* trigonal ordered In0.5Al0.5N (P3m1): GW (G0W0 from PBEsol) calculated smallest direct gap 1.918 eV; vs expt.: In0.5Al0.5N (alloy, wurtzite, P63mc): optical gap 2.56 eV (film, sputtered on sapphire, degenerate n-type 10^20-10^21 cm-3, Burstein-Moss shifted)
* tetragonal ordered Ge0.5Sn0.5O (P4mm): PBE0@PBE calculated smallest direct gap 3.445 eV
* rhombohedral BaSrNBr (R3m): HSE06@PBE calculated smallest direct gap 2.592 eV
* monoclinic YScSi2O7 (C2), +2% biaxial strain in the (001) plane: DFT (PBE) calculated smallest direct gap 4.601 eV
* K2NaAlF6 (Fm-3m), -1% biaxial strain in the (111) plane: HSE03 calculated smallest direct gap 9.185 eV
* tetragonal Ga2S2Te (I41md), +2.4% biaxial strain in the (001) plane: DFT-LDA calculated smallest direct gap 2.006 eV
* monoclinic NaLiAl2O4 (Pc), +1% biaxial strain in the (100) plane: WC calculated smallest direct gap 4.201 eV
* ZrSe2, nanosheet, on the lattice of PtSe2: DFT (PBE) calculated smallest direct gap 1.072 eV
* rhombohedral InGaSeTe (R3m): r²SCAN+D3(BJ) (remark: doubtful: the gap is so narrow that the bands may be crossed or inverted) calculated smallest direct gap 0.127 eV
* cubic Na2LiInF6 (Fm-3m): DFT (PBE) calculated smallest direct gap 4.730 eV
* tetragonal Li2SrNb2O7 (I4/mmm), +0.5% uniaxial strain along [001]: HSE06@PBE calculated smallest direct gap 3.943 eV
* In2SbCl, nanosheet: vdW-DF-C09 calculated smallest direct gap 1.317 eV
* wurtzite GaAs, +3.6% uniaxial strain along [0001]: GW (G0W0 from PBE) calculated smallest direct gap 0.547 eV; vs expt.: unstrained GaAs (cubic, F-43m): band gap 1.42 eV (direct)
* hexagonal HfS2 (P63mc): PBE0@PBE calculated smallest direct gap 3.576 eV
* In2GaAlN4 (Fmm2): HSE06@PBE calculated smallest direct gap 1.716 eV
* tetragonal ordered Hf0.5Zr0.5O2 (P-4m2), -0.5% uniaxial strain along [001]: GW (G0W0 from PBE) calculated smallest direct gap 5.907 eV
* trigonal In4Ga4SSe7 (P3m1), at 4 GPa: HSE06@PBE calculated smallest direct gap 1.304 eV
* orthorhombic Li2PbHfSe4 (Pmm2): GW (G0W0 from PBE) calculated smallest direct gap 1.304 eV
* Sb2STe2, sheet, -2.4% biaxial strain in its plane: PBE0@PBE calculated smallest direct gap 2.126 eV
* Sn3S4Se2 (P-3m1): rVV10 calculated smallest direct gap 0.767 eV
* CuAu-ordered GaInP2 (P-4m2): PBE0 calculated smallest direct gap 2.546 eV; vs expt.: Ga0.5In0.5P (alloy, F-43m): band gap 1.92 eV (298 K, totally disordered alloy, near 1:1 Ga:In)
* orthorhombic ordered Mg0.4Zn0.6O (Imm2), -1% biaxial strain in the (001) plane: DFT (PBEsol) calculated smallest direct gap 1.341 eV; vs expt.: Mg0.4Zn0.6O (alloy, wurtzite, P63mc): optical gap 4.35 eV (film, 298 K, approximate, excitonic absorption edge, barrier layers, optical transmittance)
* Ge3Si3N8 (Cc), +2% biaxial strain in the (100) plane, other dimensions held: HSE06@PBE calculated smallest direct gap 4.276 eV
* ScInAl2N4 (Pm): HSE06 hybrid DFT calculated smallest direct gap 3.520 eV
* GeSe, sheet: HSE06@PBE calculated smallest direct gap 1.222 eV
* trigonal Al2O3 (P3121): PW91 calculated smallest direct gap 3.735 eV; vs expt.: Al2O3 (R-3c): band gap 8.8 eV
* rocksalt RbBr (Fm-3m), at 4 GPa: HSE06@PBE calculated smallest direct gap 5.872 eV; vs expt.: RbBr (Fm-3m) at ambient pressure: optical gap 6.6 eV (lowest absorption peak)
* tetragonal TlPbClI2 (P4/mmm): GW (G0W0 from PBE) calculated smallest direct gap 1.894 eV
* monoclinic ordered In0.125Al0.875N (Cm), +1.6% uniaxial strain along [100]: HSE06@PBE calculated smallest direct gap 3.775 eV
* ZrCl4 (P2/c), +2.25% shear strain between [010] and [001]: PBE+D3(BJ) calculated smallest direct gap 3.605 eV
* rhombohedral InAlO3 (R32), +0.5% biaxial strain in the (0001) plane: HSE06@PBE calculated smallest direct gap 4.442 eV
* trigonal CsKHfF6 (P3m1), -1.2% biaxial strain in the (0001) plane: DFT (PBE) calculated smallest direct gap 7.196 eV